First-principles data

* LaInTe2 (R3m): DFT (LDA) volume 35.0 Å^3/atom
* Mg1 Pb3 S5 Sn1 (R3m), uniaxial [0001] strain of -2.4%: PET-OMAD-S (machine-learned potential) volume 23.5 Å^3/atom
* Pb1 S2 Sn1 (Pm): rVV10 volume 26.4 Å^3/atom
* C6 Hf1 Nb1 Si4 (Cm): DFT-r2SCAN volume 11.8 Å^3/atom
* In3GaP2Sb2 (Pmm2): rSCAN volume 28.6 Å^3/atom
* Pb4 S4 Se1 Sn1 (R-3m), -1% isotropic strain within the (0001) plane: DFT-r2SCAN volume 26.5 Å^3/atom
* Fe1 Ni2 Te4 (C2/m), pressure: 5 GPa: DFT-r2SCAN volume 19.0 Å^3/atom
* Cd1 Sc3 Zn2 (P4/mmm): SevenNet-0 (machine-learned potential) volume 20.0 Å^3/atom
* Br1 K1 O6 Pd1 (P312): SevenNet-0+D3(BJ) (machine-learned potential) volume 15.2 Å^3/atom
* Fe1 Ir2 Rh1 (I-4m2): mBEEF volume 13.2 Å^3/atom
* Sn3Se4Te2 (P3m1): DFT (LDA) (remark: doubtful: it relaxed to a cell whose proportions differ from the given one's by over 8%) volume 26.5 Å^3/atom
* P1 Se1 Ti1 (Immm): PET-OMat-S (machine-learned potential) volume 16.8 Å^3/atom
* In2 Mg1 N4 Zr1 (I-42m): DFT-PBEsol volume 14.8 Å^3/atom
* Ag1 Ba1 Se3 Y1 (Cmcm): PET-OMAD-S (machine-learned potential) volume 26.0 Å^3/atom [experimental value: volume = 26.36 Å³/atom (diffraction)]
* gamma-InSe (R3m): rev-vdW-DF2 volume 29.9 Å^3/atom
* alpha-cristobalite GeO2, uniaxial [100] strain of +0.75%: PET-OMAD-S (machine-learned potential) volume 14.9 Å^3/atom [experimental value: unstrained GeO2 (P42/mnm): volume = 9.23 Å³/atom (diffraction)]
* Mg1 O1 Sc3 (Pmmm): SevenNet-l3i5 (machine-learned potential) (remark: doubtful: it relaxed to a cell whose proportions differ from the given one's by over 8%) volume 18.5 Å^3/atom
* Ag4 Pd1 Sr1 (P-6m2), -3% isotropic strain within the (10-10) plane: DFT-r2SCAN volume 20.3 Å^3/atom
* Ba1 In2 Se3 Te1 (C2), -3% isotropic strain within the (100) plane: PET-OMat-S+D3(BJ) (machine-learned potential) volume 31.1 Å^3/atom
* stannite-type Ag2ZnSnS4: mBEEF volume 23.4 Å^3/atom
* As1 Ir1 S1 (Pca21): DFT-r2SCAN volume 16.4 Å^3/atom
* Cu2 S2 Se1 Zr1 (Cm): DFT-HSE06 volume 20.0 Å^3/atom
* H2 Rb1 Si1 (C2), +2% isotropic strain within the (100) plane: MS0 volume 25.3 Å^3/atom
* Ge1 In2 O6 Si1 (P31m): PBE0-1/3 volume 13.9 Å^3/atom
* Ge1 O4 Rh1 (Cmmm), uniaxial [010] strain of -1%: DFT-HSE06 volume 9.7 Å^3/atom
* Si3Ge (C2/m): SOGGA11 volume 20.5 Å^3/atom
* Ga1 In1 Sb2 (Pmm2): PET-MAD-S 1.6 (machine-learned potential) volume 25.7 Å^3/atom
* Ru2IrCuAl2 (F222): DFT-PBEsol volume 14.0 Å^3/atom
* Br1 O4 Y3 (P4/mmm): optB86b-vdW volume 17.0 Å^3/atom
* Ga3 In1 P2 Sb2 (P-4m2), -2% isotropic strain within the (001) plane: DFT (LDA) volume 24.3 Å^3/atom
* Te4 Ti1 Zr1 (C2/m), uniaxial [100] strain of +2.4%: r2SCAN+D3(BJ) volume 29.4 Å^3/atom
* 3R-WS2: rev-vdW-DF2 volume 18.0 Å^3/atom [experimental value: volume = 17.74 Å³/atom (diffraction)]